We ran r²SCAN+D3(BJ) on MoW₃Si₈ [No. 10] (remark: doubtful: the average over energy may be far from the value at the Fermi level itself, and can even change the other way) and found that its mean density of states in a window of roughly ±0.4 eV centred on EF is 0.090 states/eV per atom.

We ran DFT-PBE on WMo3 [P2/m] and found that its mean density of states in a window of roughly ±0.4 eV centred on EF is 0.612 states/eV per atom.

We ran DFT-PBE on ytterbium replacing europium in europium telluride [No. 139] (-2% equibiaxial strain parallel to (001), Yb doping level 25%) (remark: doubtful) and found that its mean density of states in a window of roughly ±0.4 eV centred on EF is 0.735 states/eV per atom and its spin polarization near the Fermi level is 81.13 %.

When tellurium replacing selenium (site 2 of 3) in Ge₅S₇Se₃ [No. 156] (1 of 12 replaced) is calculated with DFT (LDA), the mean density of states in a window of roughly ±0.4 eV centred on EF is 0.186 states/eV per atom.

We ran DFT-PBEsol on cadmium replacing aluminum (next to 6 Ni) in Al₆CuNi₂Pt [No. 156] (1 of 18 replaced) and found that its mean density of states in a window of roughly ±0.4 eV centred on EF is 0.256 states/eV per atom.

We ran PW91 on FeAlCo₂ [No. 123] and found that its mean density of states in a window of roughly ±0.4 eV centred on EF is 0.506 states/eV per atom, its spin polarization near the Fermi level is -0.90 % and its maximum spin magnetic moment on a single atom is 2.748 μ_B. Measurements on CoFe0.5Al0.5 (Pm-3m) find an ordered moment of 2.68 μB (film, 10 nm, for Fe, 300 K, XMCD sum rules).

We ran DFT-PBE on B2 RuHf [No. 221] and found that its mean density of states in a window of roughly ±0.4 eV centred on EF is 0.276 states/eV per atom, its direction-averaged Drude plasma frequency is 4.178 eV and its (ρλ)_avg over directions is 22.58 10⁻¹⁶ Ω m².

When a neutral niobium vacancy defect in NbTiB₄ [No. 164] (54 atoms per supercell) is calculated with DFT (LDA), the mean density of states in a window of roughly ±0.4 eV centred on EF is 0.206 states/eV per atom.